We ran PBE+U on rubidium vanadium niobium oxide (RbV$_3$NbO$_9$) (Pmn2$_1$, no. 31) and found that its largest on-site spin moment is 1.080 μ_B. We ran GGA-PBEsol on barium nickel molybdenum oxide (Ba$_2$NiMoO$_6$) (Fm$\bar{3}$m, no. 225) (on the lattice of Sr2NiMoO6) and found that its largest on-site spin moment is 1.563 μ_B. As measured, Ba2NiMoO6 (Fm-3m) has an ordered moment of 2.04 μB (for Ni, by neutron diffraction, on a powder). When Mn2 O13 Sb2 Sn4 (Imm2, no. 44) is calculated with r²SCAN, the largest on-site spin moment is 2.920 μ_B. When cobalt zinc oxide (Co$_3$Zn$_2$O$_8$) (P6$_3$mc, no. 186) (-1% biaxial strain in the (0001) plane) is calculated with r²SCAN, the largest on-site spin moment is 0.672 μ_B, the elastic strain energy is 2.400 meV atom⁻¹ and the average of the two in-plane principal stresses (tension taken as positive) is -3.721 GPa. When lithium cobalt fluoride (LiCoF$_4$) (P2$_1$/c, no. 14) is calculated with GGA-PBEsol (remark: not the ground state), the largest on-site spin moment is 3.102 μ_B. Experimentally, it has an ordered moment of 3.62 μB (for Co, 2 K, neutron powder diffraction). We ran GGA-PBEsol on Bi1 Fe1 La1 O6 Sc1 (R3, no. 146) (+2.4% biaxial strain in the (0001) plane) and found that its largest on-site spin moment is 3.929 μ_B, its elastic strain energy is 13.01 meV atom⁻¹ and its average of the two in-plane principal stresses (tension taken as positive) is 6.917 GPa. When a 2D form of Bi2 Mn1 S2 Te2 is calculated with GGA-PBEsol, the largest on-site spin moment is 4.257 μ_B. When Ba1 Ge2 Mn2 O7 (Cmcm, no. 63) is calculated with PBE+U, the largest on-site spin moment is 4.580 μ_B. We ran r²SCAN on Ca1 Fe1 O6 Sr1 Ta1 (F$\bar{4}$3m, no. 216) and found that its largest on-site spin moment is 4.142 μ_B. When CuSO4 (F-43m) is calculated with HSE, the largest on-site spin moment is 0.651 μ_B. In the lab, CuSO4 (Pnma) shows an ordered moment of 1 μB (for Cu, roughly, by neutron diffraction). When potassium lithium iron fluoride (K$_2$LiFeF$_6$) (P$\bar{3}$m1, no. 164) is calculated with AM05, the largest on-site spin moment is 4.106 μ_B. We ran r²SCAN on manganese aluminum oxide (Mn$_2$AlO$_5$) (Cmcm, no. 63) and found that its largest on-site spin moment is 3.450 μ_B. We ran GGA-PBE on MnAl$_{12}$Pb$_{16}$ intermetallic (Cm, no. 8) and found that its largest on-site spin moment is 3.350 μ_B. We ran GGA-PBEsol on lithium vanadium fluoride (LiVF$_4$) (I4$_1$/a, no. 88) (spins ferromagnetic) and found that its largest on-site spin moment is 1.583 μ_B. We ran r²SCAN on Rb2CoSi2O6 (C2221) and found that its largest on-site spin moment is 2.650 μ_B. We ran GGA-PBE on LiCr2InF8 (I422) (remark: doubtful) and found that its largest on-site spin moment is 3.037 μ_B and its orientationally averaged effective hole mass (harmonic average) is 5.091 m0. We ran GGA-PBE on MnZn2S3 (I-4m2) and found that its largest on-site spin moment is 4.421 μ_B. When TiMnGe (Ima2) is calculated with GGA-PBE, the largest on-site spin moment is 2.200 μ_B. We ran r²SCAN on chromium iron oxide (Cr$_5$Fe$_3$O$_{14}$) (P31m, no. 157) and found that its largest on-site spin moment is 3.670 μ_B. We ran r²SCAN on nickel aluminum germanide (Ni$_9$Al$_2$Ge) (P4/mmm, no. 123) (+0.75% biaxial strain in the (100) plane) and found that its largest on-site spin moment is 0.383 μ_B. When sodium mercury chromium oxide (Na$_4$HgCrO$_5$) (Cmcm, no. 63) is calculated with r²SCAN, the largest on-site spin moment is 1.970 μ_B. When barium cobalt silver oxide (Ba$_2$Co$_3$AgO$_6$) (Fmmm, no. 69) is calculated with PBE+U, the largest on-site spin moment is 2.580 μ_B. We ran LDA on Fe1 S2 Se2 Zr2 (Cm, no. 8) (-0.5% biaxial strain in the (001) plane) and found that its largest on-site spin moment is 2.394 μ_B. When CsGdZnSe3 (Cmcm) is calculated with PBE+U, the largest on-site spin moment is 6.870 μ_B.